cubic MgCuPdZn in F-43m by MACE-MPA-0 (machine-learned potential) => ΔEf -0.37 eV/atom
orthorhombic NiP2 (nickel diphosphide) in Pnnm by DFT-r2SCAN => ΔEf -0.43 eV/atom [experiment: NiP2 (C2/c): formation enthalpy -129 kJ/mol, or -0.4457 eV/atom (powder, thermochemical tables)]
tetragonal ZrGeO4 (zirconium orthogermanate) in I-4m2 by rSCAN (remark: doubtful: it includes the strain energy of another functional's geometry) => ΔEf -2.67 eV/atom
tetragonal LaBiO2Te in I4mm by DFT (LDA) => ΔEf -2.14 eV/atom
tetragonal NbNiCu2 in P4mm by r2SCAN+rVV10 => ΔEf 0.00 eV/atom
tetragonal ordered CoGa0.5Al0.5 in P4/mmm by MACE-MPA-0 (machine-learned potential) => ΔEf -0.45 eV/atom
beta-niobium subnitride in P-31m by DFT-PBEsol => ΔEf -1.07 eV/atom [experiment: formation enthalpy -0.8832 eV/atom (298.15 K, combustion bomb calorimetry)]
orthorhombic In2Ga2AlN5 in Imm2 by DFT-r2SCAN => ΔEf -0.56 eV/atom
CdHgZn5S7 in R3m by optB88-vdW (remark: doubtful: it includes the strain energy of another functional's geometry) => ΔEf -0.81 eV/atom
LiInS2 in P-4m2 by PET-MAD-S 1.6+D3(BJ) (machine-learned potential) => ΔEf -1.21 eV/atom
cubic ScZrAl4 in F-43m by DFT-r2SCAN => ΔEf -0.58 eV/atom
PtCd3 in C2/m by RPA@r2SCAN => ΔEf -0.20 eV/atom
hexagonal ZrPtIn in P-62m by SevenNet-0 (machine-learned potential) => ΔEf -0.79 eV/atom
K2TeSOF4 in Cm by DFT-PBEsol => ΔEf -1.85 eV/atom
cubic CaInF6 in Fm-3m by DFT-PBEsol => ΔEf -2.59 eV/atom
tetragonal BaHN in I4mm by RPA@r2SCAN => ΔEf -0.66 eV/atom [experiment: BaHN (Fm-3m): formation enthalpy -0.777 eV/atom (298 K)]
tetragonal Cs2CdO2 in I4/mmm by DFT-HSE06 => ΔEf -1.03 eV/atom
tetragonal SrLaGa4 in I-4m2 by r2SCAN+D3(BJ) (remark: doubtful: it includes the strain energy of another functional's geometry) => ΔEf -0.65 eV/atom
monoclinic Ca3NbO4 in P2/c by DFT-HSE06 => ΔEf -2.54 eV/atom
CdGaAlSTe3 in P1 by DFT-PBEsol => ΔEf -0.47 eV/atom
monoclinic ordered In0.5Ga0.5Br3 in C2 by optB88-vdW => ΔEf -1.14 eV/atom
SrAgZn2Ga in Imm2 by DFT-HSE06 (remark: doubtful: it includes the strain energy of another functional's geometry) => ΔEf -0.25 eV/atom
hexagonal CeHCl2 in P63/mmc by DFT (LDA) => ΔEf -1.83 eV/atom
cubic Al3Co4Si4 in I-43m by MS-B86bl => ΔEf -0.10 eV/atom